Simulation summary

1. ordered Sn<sub>0.0625</sub>Ge<sub>0.0625</sub>Si<sub>0.875</sub> (space group #111), uniaxial strain ε = +1.5% along [001]: GGA-PBEsol volume per atom 21.1 A^3/atom
2. Sc2Ti2O7 (space group Fd-3m), on the lattice of Yb2Ti2O7: r²SCAN ⟨d<sub>NN</sub>⟩ 2.015 Å, average Sc-site bond length (8 nearest neighbors) 2.350 Å
3. WVHf (space group #74): GGA-PBE computed band-gap energy 0.00 eV
4. Sc2RuFeO6 (space group R3): PET-OMat-S (machine-learned potential) volume per atom 11.3 A^3/atom
5. SnRuGd (space group #62): PBE+U ΔE<sub>f</sub> -0.49 eV per atom
6. orthorhombic barium calcium zirconium oxide (BaCaZr2O6) (space group Amm2, #38): DFT-LDA ΔE<sub>f</sub> -3.63 eV per atom
7. RhPt<sub>7</sub> (space group #123): MACE-MPA-0 (machine-learned potential) softest optical mode frequency at q = 0 (negative if unstable) 34.39 cm-1
8. NbRuO<sub>4</sub> (space group #65): AM05 D(E) averaged from about 0.2 eV below to about 0.2 eV above E<sub>F</sub> 0.654 states/eV per atom
9. Hf<sub>2</sub>SrBaO<sub>6</sub> (space group #123): MS2 electron band mass 0.47 m_e
10. NiMoTi<sub>2</sub> (space group #225): GGA-PBEsol computed band-gap energy 0.00 eV
11. orthorhombic NiTiSi (space group #62): SCAN D(E) averaged from about 0.4 eV below to about 0.4 eV above E<sub>F</sub> 0.453 states/eV per atom
12. zinc blende copper monochloride, uniaxial strain ε = -2% along [001]: GW (G0W0 from PBE) computed minimum vertical band gap 1.667 eV; vs experiment: unstrained CuCl (F-43m): band gap = 3.4 eV (4 K)